First-principles data

PET-OMAD-S (machine-learned potential) predicts that ordered TaSi0.75Ge0.25 (space group Pmmm, no. 47) has a volume of 15.7 Å³/atom. GGA-PBE gives Si4 Ti1 V1 (space group Amm2, no. 38) (+3% uniaxial strain along [001]) a volume of 14.0 Å³/atom. GGA-PBEsol gives Al1 In1 S6 Sc2 (space group R3, no. 146) a volume of 20.0 Å³/atom. r²SCAN gives SiSn (space group F-43m) a volume of 27.2 Å³/atom. DFT-LDA gives Br1 I1 Mg1 (space group P3m1, no. 156) (+1.6% uniaxial strain along [11-20]) a volume of 28.7 Å³/atom. r²SCAN predicts that Ge1 Ta1 (space group P6_3/mmc, no. 194) has a volume of 21.8 Å³/atom. optB88-vdW gives ordered W0.25Mo0.75Te2 (space group Imm2, no. 44) (at 3 GPa) a volume of 25.4 Å³/atom. DFT-LDA gives ZrTiSe4 (space group P2/m) (-1% biaxial strain in the (100) plane) a volume of 21.5 Å³/atom. In the lab, unstrained ZrTiSe4 (P2/m) shows a volume of 23.13 Å³/atom (diffraction). Tersoff (force field) predicts that beta-gallium nitride (at 8 GPa) has a volume of 11.0 Å³/atom. Experiment gives GaN (P63mc) at ambient pressure a volume of 11.52 Å³/atom (diffraction). r²SCAN gives MnP-type platinum silicide (-2.4% biaxial strain in the (001) plane) a volume of 14.7 Å³/atom. Experiment gives unstrained PtSi (Pnma) a volume of 14.95 Å³/atom (diffraction). PBE+D3 gives BaC2 (barium carbide) (space group P6/mmm, no. 191) a volume of 12.5 Å³/atom. SevenNet-l3i5 (machine-learned potential) gives ordered In0.5Ga1.5O3 (space group Cm, no. 8) a volume of 12.3 Å³/atom. GGA-PBE gives Al1 Ga2 P3 (space group C222_1, no. 20) a volume of 20.9 Å³/atom. MACE-MPA-0 (machine-learned potential) predicts that ordered RuGe0.5Si0.5 (space group P2_1, no. 4) (+1.5% uniaxial strain along [100]) has a volume of 14.0 Å³/atom. GGA-PBEsol predicts that 4H-germanium (-1.5% biaxial strain in the (0001) plane) has a volume of 22.6 Å³/atom. Measurements on unstrained Ge (Fd-3m) find a volume of 22.63 Å³/atom (298 K, diffraction). GGA-PBEsol predicts that Ba2 Hf1 O6 Zr1 (space group Fm-3m, no. 225) has a volume of 14.5 Å³/atom. GGA-PBE predicts that elpasolite Cs2NaLaCl6 (space group Fm-3m) has a volume of 34.6 Å³/atom. PET-OMat-S (machine-learned potential) predicts that Co4 Ru1 Si10 (space group C2/m, no. 12) (at 2 GPa) has a volume of 13.0 Å³/atom. PBE+U gives MnPtF4 (space group I4/mcm) a volume of 13.0 Å³/atom. PET-OMat-S (machine-learned potential) predicts that Ge1 Hf5 N8 (space group I-4, no. 82) has a volume of 13.2 Å³/atom. MACE-MPA-0 (machine-learned potential) gives ordered TaAs0.5P0.5 (space group Imm2, no. 44) (+1% uniaxial strain along [010]) a volume of 16.6 Å³/atom. r²SCAN predicts that In2 Li3 (space group R-3m, no. 166) has a volume of 18.8 Å³/atom. Measurements on it find a volume of 19.18 Å³/atom (diffraction). GGA-PBEsol gives Au3 Ge1 Sn1 Zn3 (space group Pm, no. 6) a volume of 17.7 Å³/atom. GGA-PBE predicts that rock-salt KCl (space group Fm-3m) has a volume of 32.5 Å³/atom. Experimentally, KCl (Fm-3m) has a volume of 31.08 Å³/atom (298 K, diffraction). AM05 gives CuInO2 (copper indium oxide) (space group P4mm, no. 99) (remark: doubtful) a volume of 11.8 Å³/atom. Experimentally, CuInO2 (R-3m) has a volume of 13.60 Å³/atom (diffraction). PET-OMAD-S (machine-learned potential) predicts that Hg2TeS (space group R-3m) has a volume of 23.5 Å³/atom. PET-MAD-S 1.6 (machine-learned potential) gives Ga1 N3 Sc2 (space group P-3m1, no. 164) (-1.2% biaxial strain in the (0001) plane) a volume of 10.4 Å³/atom. PET-OMat-S (machine-learned potential) predicts that Cr1 Na1 P2 S7 (space group C2, no. 5) (+2.4% biaxial strain in the (001) plane) has a volume of 26.2 Å³/atom. WC gives N2 O3 Zr3 (space group Cmc2_1, no. 36) a volume of 14.3 Å³/atom. DFT-LDA predicts that CsCl-type TiCo (-0.75% uniaxial strain along [111]) (remark: doubtful) has a volume of 12.2 Å³/atom. rev-vdW-DF2 gives F4 Ge1 Mg1 (space group Pmn2_1, no. 31) a volume of 11.9 Å³/atom. GGA-PBE predicts that ordered Zr0.5Ti0.5O2 (space group Cmmm, no. 65) (+0.8% biaxial strain in the (100) plane) has a volume of 12.0 Å³/atom.